{"formula": "tetragonal KRbH2Cl4", "sg": "I422", "xc": "LDA", "remark": "doubtful: it includes the strain energy of another functional's geometry", "KHCl2–RbHCl2 mixing energy (I4/mcm endmembers as reference) [meV atom⁻¹]": 4.271}
{"formula": "orthorhombic Pb2CGe", "sg": "Fmm2", "xc": "HSE06", "electronic DOS in a window of about ±0.2 eV centered on the Fermi energy [states/eV per atom]": 0.270, "Fermi-surface average of vF [10⁵ m/s]": 9.057}
{"formula": "β-silicon nitride", "case": "+1.5% (0001) biaxial strain", "xc": "TM", "calculated electronic band gap [eV]": 4.43, "observed": "unstrained Si3N4 (amorphous): band gap 5.0 eV (approximate value)"}
{"formula": "tetragonal NaCs2AsBrCl5", "sg": "I4mm", "xc": "PBEsol", "transverse sound velocity vt of the polycrystalline aggregate [km/s]": 1.834, "θD from elastic constants [K]": 197.4}
{"formula": "LiScSSe", "sg": "P3m1", "xc": "PET-OMat-S (machine-learned potential)", "lowest Γ-point phonon frequency excluding acoustic modes (imaginary reported as negative) [1/cm]": 120.5}
{"formula": "triclinic CuCs3F6", "sg": "P-1", "case": "at 4 gigapascals", "xc": "HSE06", "volume [Å³/atom]": 19.0}
{"formula": "tetragonal AlZn3Ni4", "sg": "I4/mmm", "case": "at 2.5 gigapascals", "xc": "HSE06", "calculated electronic band gap [eV]": 0.00}
{"formula": "rhombohedral bismuth ferrite", "xc": "HSE06", "remark": "doubtful: two programs disagree under PBEsol", "d_min(O–first shell) [Å]": 1.944}
{"formula": "tetragonal CuAuZn4", "sg": "P4/mmm", "xc": "HSE12s", "calculated electronic band gap [eV]": 0.00}
{"formula": "orthorhombic RuIrSi2", "sg": "Pmn21", "xc": "PBEsol", "θD from elastic constants [K]": 483.4}
{"formula": "tetragonal MoNb7", "sg": "I4/mmm", "xc": "GFN1-xTB (tight binding)", "polycrystalline shear modulus in the Voigt-Reuss-Hill approximation [GPa]": 41.37, "E_VRH [GPa]": 110.3, "stiffness matrix element C11 [GPa]": 170.2, "stiffness matrix element C12 [GPa]": 72.19, "stiffness matrix element C13 [GPa]": 89.10, "stiffness matrix element C33 [GPa]": 154.4}
{"formula": "α-PbO2-type GeO2", "sg": "Pbcn", "case": "-1.5% biaxial strain in the (001) plane", "xc": "PBEsol", "volume [Å³/atom]": 9.1, "observed": "unstrained GeO2 (P42/mnm): volume 9.23 Å³/atom (diffraction)"}
{"formula": "tetragonal Sc2Rb2F4Br3Cl", "sg": "I4mm", "case": "-3% (001) biaxial strain", "xc": "PBEsol", "strain-induced change in total energy [meV atom⁻¹]": 19.05, "direction-averaged in-plane stress σip (positive for tension) [GPa]": -4.468}
{"formula": "CrB-type NbB", "sg": "Cmcm", "case": "+0.8% biaxial strain in the (001) plane", "xc": "AM05", "calculated electronic band gap [eV]": 0.00, "observed": "unstrained NbB (B_f, Cmcm): band gap 0 eV (a metal, no gap)"}
{"formula": "SnVTe4", "sg": "P-6m2", "xc": "TASK", "electronic DOS in a window of about ±0.2 eV centered on the Fermi energy [states/eV per atom]": 0.424, "electron spin polarization in an energy window around EF [%]": 15.92, "largest atomic spin magnetic moment [μB]": 1.677}
{"formula": "monoclinic Al4YLa3S12", "sg": "Pm", "xc": "r2SCAN", "harmonic mean of the directional hole effective masses [mₑ]": 0.590}
{"formula": "trigonal Sr2BaS3", "sg": "P-3m1", "xc": "PBEsol on HSE06 bands+SOC", "directionally averaged electron mobility at 300 K [cm²/(V s)]": 43.50, "μn (⊥ c, T = 300 K) [cm²/(V s)]": 44.05, "electron mobility μe in the c direction at 300 K [cm²/(V s)]": 42.41}
{"formula": "hexagonal IrMo2", "sg": "P-6m2", "xc": "optB88-vdW", "volume [Å³/atom]": 15.4}
{"formula": "tetragonal Pt3Sc2Ca", "sg": "P4/mmm", "xc": "SOGGA", "remark": "without LO-TO splitting", "ω_max(Γ) [1/cm]": 283}
{"formula": "tetragonal TiScSi", "sg": "P4/nmm", "xc": "PBEsol", "bulk modulus B0 [GPa]": 109}
{"formula": "cubic AlSc3N4", "sg": "Pm-3m", "case": "+4.5% (001) biaxial strain", "xc": "r2SCAN", "volume [Å³/atom]": 11.5}
{"formula": "orthorhombic CrCuSrAs2", "sg": "F222", "xc": "HSE06", "electronic DOS in a window of about ±0.4 eV centered on the Fermi energy [states/eV per atom]": 0.286, "electron spin polarization in an energy window around EF [%]": 78.37, "largest atomic spin magnetic moment [μB]": 3.464}
{"formula": "tetragonal CoCeGe3", "sg": "I4mm", "case": "+0.5% strain applied along the [100] axis", "xc": "PET-OMat-S (machine-learned potential)", "volume [Å³/atom]": 18.3, "observed": "unstrained CoCeGe3 (I4mm): volume 18.34 Å³/atom (diffraction)"}
{"formula": "LaGaAl", "sg": "Amm2", "xc": "PBEsol", "electronic DOS in a window of about ±0.4 eV centered on the Fermi energy [states/eV per atom]": 0.714, "polycrystalline shear modulus in the Voigt-Reuss-Hill approximation [GPa]": 52.75, "E_VRH [GPa]": 126.4, "ω_max(Γ) of the simulation cell [1/cm]": 329.8, "direction-averaged Drude plasma frequency [eV]": 3.687, "direction-averaged ρλ [10⁻¹⁶ Ω m²]": 18.02}